DFT results

crystal  symmetry  case  theory  remark  result  observed
TaIr$_{2}$  Fd-3m  -  MACE-MPA-0 (machine-learned potential)  -  bulk modulus B 333 GPa  -
In$_{5}$P$_{2}$As$_{3}$  I-4m2  +1.6% biaxial strain parallel to (110)  revPBE0  doubtful: the k-mesh, or the interpolation on it, may be too coarse  calculated band-gap energy 1.2 eV  In5P2As3 (alloy, F-43m): band gap 0.79 eV (film, 77 K, photoluminescence)
MnFeZn$_{4}$  Immm  applied [100]–[001] shear of +3.38%  HISS  -  density of states within about 0.2 eV of the Fermi energy 0.203 states/eV per atom; near-E$_{F}$ spin polarization -24.45 %; largest local magnetic moment (spin contribution) 4.150 Bohr magnetons  -
HfZrTi2S4Se4  C2/m  -  r2SCAN+rVV10  -  density of states within about 0.4 eV of the Fermi energy 0.288 states/eV per atom  -
TmZnAl  P6$_{3}$/mmc  -  optPBE-vdW  -  magnetization M 0.4 μB per atom  -
Ba4SSe3  R-3m  -  HSE06  -  calculated band-gap energy 2.9 eV  -
Na$_{2}$BeGeP$_{2}$  P3m1  -  AK13  -  hole conductivity effective mass (directional harmonic mean) 1.403 mₑ; median of the energy distribution of optical transitions 5.265 eV  -
NbW$_{2}$Pt$_{2}$Al$_{4}$  C222  external pressure of 8 GPa  r2SCAN  -  volume per atom 15 A^3/atom  -
Pt$_{3}$O$_{8}$  R-3  +1% biaxial strain parallel to (0001)  r2SCAN  -  volume per atom 11 A^3/atom  -
C$_{4}$H$_{2}$N$_{2}$O$_{4}$  P2$_{1}$/c  external pressure of 6 GPa  rVV10  -  volume per atom 8 A^3/atom  C4H2N2O4 (P21/c) at ambient pressure: volume 10.12 Å³/atom (293 K, diffraction)
Ba2In2O5  Ima2  -1% biaxial strain in the (001) plane  PBEsol  doubtful  hole conductivity effective mass (directional harmonic mean) 0.695 mₑ  -
Ti$_{2}$InN  P6$_{3}$/mmc  -0.8% biaxial strain parallel to (10-10)  r2SCAN  -  volume per atom 14 A^3/atom  -
Au$_{9}$Li$_{2}$Cu  Cmmm  -  HSE06  -  calculated band-gap energy 0.0 eV  -
Ba$_{2}$HgMoO$_{6}$  Fm-3m  -  LDA  without LO-TO splitting  highest phonon wavenumber at q = 0 (without LO–TO splitting) 825 1/cm  -
tetragonal LiYO$_{2}$  -  -  HSE06  -  calculated direct gap E$_{g}$,dir 6.011 eV  -
Ag$_{4}$Al$_{3}$  I4mm  +1.2% biaxial strain parallel to (001)  mBEEF  doubtful  density of states within about 0.2 eV of the Fermi energy 0.396 states/eV per atom  -
AgAlSiS$_{4}$  I-4  -  PBEsol+D3(BJ)  -  m$_{e}$* 0.29 mₑ  -
TiNiCu$_{2}$  P2$_{1}$/m  +1% biaxial strain parallel to (001)  PBEsol  -  density of states within about 0.2 eV of the Fermi energy 0.679 states/eV per atom; energy relative to the unstrained structure 2.120 meV per atom; mean in-plane normal stress in the tension-positive convention 2.779 GPa  -
SrAgZn  P-62m  -  PBEsol  -  density of states within about 0.2 eV of the Fermi energy 0.661 states/eV per atom  -
germanium monoselenide  F-43m  -  rev-vdW-DF2  -  total energy with respect to the Pmma structure 189.5 meV per atom  -
MnGaNO  Pca2$_{1}$  -  PBEsol  not the ground state  magnetization M 1.2 μB per atom  -
InGaSe3  P63/mmc  on the lattice of InGaS3  PBEsol  -  density of states within about 0.2 eV of the Fermi energy 0.044 states/eV per atom  -
disodium oxide  Fd-3m  -  WC  -  volume per atom 41 A^3/atom  Na2O (Fm-3m): volume 14.25 Å³/atom (diffraction)
cubic perovskite strontium tin oxide  -  +1.5% biaxial strain parallel to (111)  LDA (VWN)  -  hole conductivity effective mass (directional harmonic mean) 0.996 mₑ  -
La2CdZnP2O2  P-4m2  on the lattice of La2CdZnAs2O2  PBEsol  -  VRH shear modulus G 31.17 GPa; Hill-averaged Young's modulus 80.15 GPa; elastic tensor component C$_{11}$ 148.7 GPa; elastic tensor component C$_{12}$ 31.93 GPa; elastic tensor component C$_{13}$ 33.55 GPa  -
Sc$_{8}$AsP$_{3}$Te$_{4}$  R-3m  -  PET-OMAD-S (machine-learned potential)  -  VRH shear modulus G 57.13 GPa; Hill-averaged Young's modulus 139.7 GPa; elastic tensor component C$_{11}$ 157.5 GPa; elastic tensor component C$_{12}$ 38.55 GPa; elastic tensor component C$_{13}$ 53.03 GPa; elastic tensor component C$_{33}$ 150.8 GPa  -
ZnI2  R-3m  -  HISS  -  calculated direct gap E$_{g}$,dir 3.308 eV  ZnI2 (I41/acd): band gap 4.75 eV
ZrMn$_{6}$GaSn$_{5}$  P-6m2  -  r2SCAN  -  volume per atom 19 A^3/atom  -
Si$_{2}$H$_{2}$Cl$_{4}$  P2$_{1}$/c  external pressure of 2 GPa  rVV10  without LO-TO splitting  highest phonon wavenumber at q = 0 (without LO–TO splitting) 2253 1/cm  -
Ni3AgSb2Bi  Cm  -  PBEsol  -  density of states within about 0.2 eV of the Fermi energy 0.452 states/eV per atom  -
Ti$_{2}$Sn$_{3}$S$_{4}$Se$_{6}$  P3m1  -  r2SCAN+D3(BJ)  -  volume per atom 23 A^3/atom  -
orthorhombic MnAl$_{6}$  -  under uniaxial strain of -1.6% in the [010] direction  PBEsol  -  density of states within about 0.4 eV of the Fermi energy 0.327 states/eV per atom; energy relative to the unstrained structure 2.170 meV per atom; uniaxial stress (tension positive) -2.941 GPa  -